DFT results

BN (P-6m2), +1% uniaxial strain along [11-20]; GFN1-xTB (tight binding); atomic volume: 9.3 A^3/atom; vs measured: unstrained BN (F-43m): volume = 5.91 Å³/atom (diffraction)
CuPH4 (Cmmm); DFT-LDA; atomic volume: 7.7 A^3/atom
BaSrTa2O6 (P4/mmm); GGA-PBEsol; formation energy: -2.99 eV/atom
tetragonal PbTiO3 (P4mm); GGA-PBE (remark: doubtful); average electron effective mass: 0.77 m0
AlBN2 (P3m1), +1.5% shear strain between [1-100] and [11-20]; GGA-PBE (remark: without LO-TO splitting); highest Γ-point phonon frequency: 1003 1/cm
InPd6Au (P4/mmm); GGA-PBEsol; atomic volume: 15.4 A^3/atom
MgZnHgTe3 (Imm2), +2% biaxial strain in the (001) plane; GGA-PBEsol; theoretical min. direct gap: 0.712 eV
ZnSiN2 (R3m); PET-OMat-S (machine-learned potential); atomic volume: 10.8 A^3/atom
Mn3Al (I4/mmm), on the lattice of Mn3Ga; r²SCAN; net magnetic moment μ: 0.47 μB per atom
HgCdSeTe (Pmm2); Stillinger-Weber (force field); atomic volume: 30.8 A^3/atom
ZrMoSi2 (Pmm2), on the lattice of TiMoSi2; SCAN; theoretical VBM–CBM gap: 0.00 eV
CuPt-ordered In0.5Ga0.5Sb, -0.75% biaxial strain in the (0001) plane; PET-OMat-S (machine-learned potential); atomic volume: 33.0 A^3/atom
ordered AlAs0.25Sb0.75 (Cmmm), at 2 GPa; DFT-LDA; N(E) within ~0.2 eV of EF: 0.437 states/eV per atom
VCl3, freestanding sheet, +2.4% biaxial strain in its plane; r²SCAN; net magnetic moment μ: 0.50 μB per atom
WTiO4 (I-4m2), at 10 GPa; GGA-PBEsol; a-axis length: 3.864 angstrom; lattice constant c: 8.273 angstrom; crystallographic density Dx: 7.951 g/cm³; mean nearest-neighbour distance: 1.932 angstrom; min. Ti–1NN distance: 1.932 angstrom; maximum distance from Ti to its first-shell neighbors: 2.062 angstrom
GePtS2Se2 (P3m1), +1.5% biaxial strain in the (0001) plane; PBE+D3(BJ) (remark: doubtful: the average over energy may be far from the value at the Fermi level itself, and can even change the other way); N(E) within ~0.4 eV of EF: 0.195 states/eV per atom
K2TiMoO6 (P4/mmm), at 5 GPa; GGA-PBE; N(E) within ~0.2 eV of EF: 0.093 states/eV per atom
rhombohedral LaAlO3, +2% biaxial strain in the (0001) plane; GGA-PBEsol; theoretical min. direct gap: 3.966 eV; vs measured: unstrained LaAlO3 (perovskite, R-3c): band gap = 5.6 eV
Al3As2Sb (C222); revTPSS (remark: doubtful: it includes the strain energy of another functional's geometry); formation energy: -0.30 eV/atom
HfZrNbN3 (Imm2), +0.8% biaxial strain in the (001) plane; rev-vdW-DF2; atomic volume: 11.5 A^3/atom
Co2HfGa2 (I4/mmm); GGA-PBE; N(E) within ~0.2 eV of EF: 0.542 states/eV per atom
Pd5Cu2 (C2/m), +1.8% shear strain between [100] and [010]; MEAM (force field); E_strained − E_unstrained: 1.139 meV per atom; shearing stress (τ): 1.485 GPa
ordered Zr0.25Ti0.75O2 (P1), -1% biaxial strain in the (001) plane; GGA-PBE; a-axis length: 3.843 angstrom; cell parameter along the b axis: 5.621 angstrom; lattice constant c: 7.772 angstrom; crystallographic density Dx: 4.066 g/cm³; mean nearest-neighbour distance: 1.931 angstrom; min. O–1NN distance: 1.875 angstrom
TiLi2Al (Fm-3m); GGA-PBEsol; formation energy: 0.09 eV/atom